Task: estimate the SCAN result for Bi2Ba3TeO9 (P-3c1, No. 165).
Answer: unit-cell parameter a 6.208 Å and lattice parameter c 14.782 Å
In experiments on it, a = 6.183, c = 14.864 Å (diffraction).

Q: What does rev-vdW-DF2 give for A15 Cr3Si?
A: The E_f is -0.3 eV per atom.
As measured, Cr3Si (Pm-3n) has a formation enthalpy of -0.325 eV/atom (298 K).

Task: estimate the HSE06 result for NiTi austenite.
Answer: volume 14 Å^3/atom
Experimentally, NiTi (P21/m) has a volume of 13.64 Å³/atom (diffraction).

Q: What does PBE give for BiRbGeS4 (P2_1/c, No. 14)?
A: The theoretical E_g is 2.0 eV.
As measured, BiRbGeS4 (monoclinic) has a band gap of 2.23 eV.

Q: What does HSEsol give for bismuthinite (Bi2S3) (Pnma, No. 62)?
A: The bulk modulus K is 34 GPa.
Experimentally, it has a bulk modulus of 38.9 GPa (powder, pressure-volume equation of state).

Q: What does RPBE, Reuss's bound, as under hydrostatic pressure give for WMnO4 (P2/c, No. 13)?
A: The bulk modulus K is 90 GPa.
Measurements on it find a bulk modulus of 131 GPa (single crystal, high-pressure single-crystal diffraction of Macavei and Schulz).

Q: What does MS2 give for orthorhombic perovskite ScTbO3?
A: The unit-cell parameter a is 5.695 Å, the b lattice parameter is 7.919 Å and the lattice parameter c is 5.423 Å.
In the lab, it shows a = 5.73, b = 7.916, c = 5.464 Å (orthorhombic perovskite, Pnma setting, powder X-ray diffraction, on the paper's own axes).

Task: estimate the AM05 result for ScNdO3 (Pnma, No. 62).
Answer: unit-cell parameter a 5.771 Å, b lattice parameter 7.986 Å and lattice parameter c 5.548 Å
In the lab, it shows a = 5.776, b = 8.003, c = 5.576 Å (orthorhombic perovskite, Pnma setting, powder X-ray diffraction, on the paper's own axes).